First-principles data

Formula & Symmetry & System & measured & Functional & Volume [Å³/atom] \\
\hline
rhombohedral Ga4NAs3 & R3m & - & - & MACE-MPA-0 (machine-learned potential) & 21 \\
trigonal AuCuSn2 & P-3m1 & uniaxially strained by -3% along [1-100] & - & GGA-PBE & 21 \\
trigonal In2SeS & P-3m1 & -3% (0001) biaxial strain & - & PBE+D3(BJ) & 27 \\
trigonal Ge2SnC3 & P3m1 & - & - & rev-vdW-DF2 & 14 \\
B1 TiC & - & - & volume = 10.13 Å³/atom (diffraction) & GGA-PBEsol & 10 \\
monoclinic GeSi2N4 & Pm & 1.5 GPa & - & PET-OMAD-S (machine-learned potential) & 11 \\
hexagonal NbMoCo6 & P-6m2 & uniaxially strained by -1.2% along [11-20] & - & PET-OMat-S (machine-learned potential) & 12 \\
tetragonal CdHgTe2 & P4/mmm & - & - & GGA-PBEsol & 27 \\
hexagonal YCr2Ni3 & P6/mmm & - & - & GGA-PBE & 15 \\
L12 TaIr3 & Pm-3m & - & volume = 14.70 Å³/atom (diffraction) & GGA-PBE & 15 \\
orthorhombic InGa7N8 & Cmm2 & - & - & GFN1-xTB (tight binding) & 13 \\
gray selenium (Se) & - & -1.6% (10-10) biaxial strain & unstrained Se (P3121): volume = 26.10 Å³/atom (diffraction) & PET-OMat-S+D3(BJ) (machine-learned potential) & 25 \\
GaP & - & uniaxially strained by -1% along [110] & unstrained GaP (F-43m): volume = 20.24 Å³/atom (diffraction) & LDA & 20 \\
monoclinic Ge15Si & Pm & uniaxially strained by -4.5% along [010] & - & GFN1-xTB (tight binding) & 24 \\
hexagonal La3AgGeS7 & P6_3 & +1% (0001) biaxial strain & - & GGA-PBE & 24 \\
HgBa2Ca2Zn3O8 & P4/mmm & +0.8% uniaxial strain along [100] & - & GGA-PBEsol & 15 \\